DFT results

| formula | space group | system | functional | result | observed |
|---|---|---|---|---|---|
| Li2TaNbO6 | R-3 | - | WC | volume 10.7 Å³ per atom | - |
| 1T-niobium(IV) selenide | - | - | PBE+D3(BJ) | volume 20.7 Å³ per atom | NbSe2 (P-6m2): volume = 21.56 Å³/atom (diffraction) |
| CdS4Zn3 | P3m1 | - | PET-OMat-S (machine-learned potential) | volume 21.6 Å³ per atom | - |
| C2MoV | Pmma | ε_biax = +1% in the (010) plane | DFT-PBE | longest distance from V to its first shell of neighbours 2.159 Å; strain normal to the (010) plane -0.615 % | - |